Calculated properties

Calculations on orthorhombic Ga4P3As (Amm2, orthorhombic) (at a pressure of 3 GPa) with r²SCAN yield an effective mass of electrons of 0.35 m0.
Calculations on Ga3Al3As2Sb4 (Cm) (-2.4% biaxial strain in the (100) plane) with r²SCAN yield a lattice parameter a of 22.25 Å, a lattice constant b of 4.126 Å, a c-axis lattice parameter of 6.800 Å, a density of 4.932 g/cc, a mean NN distance of 2.503 Å and a shortest bond length from Sb to its first coordination sphere of 2.602 Å.
With rVV10, we obtain for monoclinic Ge2Sb4SeTe7 (Cm, monoclinic) (-0.8% [010] uniaxial strain) a total energy per atom referenced to zero strain of 0.328 meV atom⁻¹ and a σ (uniaxial, tension positive) of -0.412 GPa.
Calculations on cubic magnesium monoxide (Fm-3m, cubic) with GGA-PBE yield a density of 3.476 g/cc, a mean NN distance of 2.127 Å, a lattice parameter a of 4.254 Å and a mean bond length between the Mg site and its 6 nearest neighbours of 2.127 Å. Experimentally, MgO (Fm-3m) has a density of 3570 kg/m³, or 3.57 g/cm³ (323 to 373 K) and a = 4.214 Å (rocksalt, single crystal, XRD 002 reflection).
Calculations on MnZnAl4Te8 (C2) (+1% biaxial strain in the (001) plane) with GGA-PBEsol yield a distance from Mn to its farthest first-shell neighbor of 2.681 Å and a strain component in the direction normal to (001) of -0.889 %.
Calculations on trigonal Sc2AlN3 (P-3m1, trigonal) with GW (G0W0 from PBE) yield a calculated smallest valence-to-conduction band gap at the same k-point of 2.941 eV.
With GW (G0W0 from LDA), we obtain for ScNbO4 (P-4m2) (at 20 GPa) a calculated smallest valence-to-conduction band gap at the same k-point of 3.538 eV. When ScNbO4 (monoclinic wolframite-type, P2/c) at ambient pressure is measured, the band gap is 4.8 eV (powder, UV-vis diffuse reflectance).
Calculations on a sheet of Ge2NBr with HSE yield an IP of 5.29 eV.